| Compound | Symmetry | Case | Method | Volume [A^3/atom] | experiment |
|---|---|---|---|---|---|
| monoclinic Hf<sub>2</sub>VN<sub>3</sub> | P2<sub>1</sub>/m | spin-paired calculation | PBEsol | 10.5 | - |
| monoclinic AgCrS<sub>2</sub> (silver chromium disulfide) | C2/m | -2.4% biaxial strain parallel to (001) | MACE-MPA-0 (machine-learned potential) | 19.5 | unstrained AgCrS2 (R3m): volume = 18.11 Å³/atom (diffraction) |
| monoclinic InGaSb<sub>2</sub>N<sub>4</sub> | Pm | - | PBEsol | 16.4 | - |
| trigonal SnGe<sub>4</sub>C | P3m1 | - | r2SCAN | 21.1 | - |
| orthorhombic CsPbI<sub>2</sub>Br | Pmmm | P21/m before relaxation | LDA | 41.4 | CsPbI2Br (P21/m): volume = 48.16 Å³/atom (295 K, diffraction) |
| rhombohedral Zn (zinc metal) | R-3m | - | PBE | 15.6 | Zn (P63/mmc): volume = 15.21 Å³/atom (diffraction) |
| PtCoGeSi | Pmc21 | - | SevenNet-0 (machine-learned potential) | 14.2 | - |
| rhombohedral Zn<sub>3</sub>InAlO<sub>6</sub> | R3m | +1% biaxial strain parallel to (0001) | LDA | 11.3 | - |